DFT results

SnGeO4, sheet by vdW-DF-cx => ionization potential (IP) 8.6 eV
ScTlS2 [R-3m] by HSE => computed bandgap 1.3 eV [lab value: ScTlS2 (P63/mmc): band gap = 1.51 eV (optical)]
PdNiSn4 [No. 123], under uniaxial strain of +2.25% in the [001] direction, other dimensions fixed by r²SCAN => DOS within ~0.2 eV of EF 0.399 states/eV per atom, strain energy 4.476 meV/atom, σ_uniaxial (tensile > 0) 2.961 GPa
anti-K2NiF4-type K4OBr2, ε_[110] = +3%, uniaxial by vdW-DF-cx => volume per atom 32 Å3/atom [lab value: unstrained K4OBr2 (I4/mmm): volume = 31.25 Å³/atom (diffraction)]